First-principles data

With PBE+D4, we obtain for In8P7As (space group R3) an average volume per atom of 23.5 Å³/atom.

Calculations on Ba₂Nb₂O₇ (space group Cmc2₁) with SevenNet-l3i5 (machine-learned potential) yield a B0 of 46 GPa.

Measurements on KO3Ta (Pm-3m) find an electron mass of 0.5 m_e (density-of-states, degenerate n-type, Schottky barrier tunnelling). With PBEsol, we obtain for cubic perovskite KO₃Ta (-3% strain applied along the [111] axis) (remark: doubtful: the result may have an error that comes from the set-up or the analysis) an electron effective mass of 0.40 m0.

With r²SCAN, we obtain for LaNi₂S₆Sr (space group Fm3̄m) an average volume per atom of 19.0 Å³/atom.

Calculations on ZrMoC2 (space group P4/mmm) (+2.25% uniaxial strain along [001]) with PBEsol yield a ⟨ε⊥⟩ of -0.360 %.

Calculations on BiCuO₇V₂ (space group C2) with PBEsol yield a calculated Eg of 0.42 eV.

Measurements on AsGa (P63mc) find a highest zone-centre phonon of 267 cm⁻¹ (nanostructure, Raman scattering at room temperature). With GFN1-xTB (tight binding), we obtain for wurtzite AsGa (space group P6₃mc) (+1.5% strain applied along the [0001] axis) (remark: without LO-TO splitting) a highest-frequency Γ mode without LO–TO splitting of 215 cm-1.

With PBEsol, we obtain for InLi₃N₂ (space group I4₁/amd) (remark: without LO-TO splitting) a highest-frequency Γ mode without LO–TO splitting of 915 cm-1.

Calculations on Hf₂Mg₃O₇ (space group Cmc2₁) ((001) in-plane biaxial strain of +3%) with vdW-DF-C09 yield an electron effective mass of 0.39 m0.

Calculations on Be₂GeLiPb (space group P4/nmm) with PBE yield a ΔHf of 0.20 eV per atom.

Calculations on an isolated sheet of In₂SSe with HSE06 (remark: doubtful) yield an E_vac − E_CBM of 4.37 eV.

Calculations on Co₃Mn₃Sn₂ (space group P4̄m2) (-2.4% biaxial (001) strain at constant perpendicular cell length) with PBEsol yield a DOS near EF (about ±0.2 eV) of 1.284 states/eV per atom, a degree of spin polarisation around EF of -29.66 %, a max. atomic spin moment ms of 2.781 μ_B, a strain energy of 16.75 meV atom⁻¹ and a half-trace of the in-plane stress tensor (compression negative) of -7.685 GPa.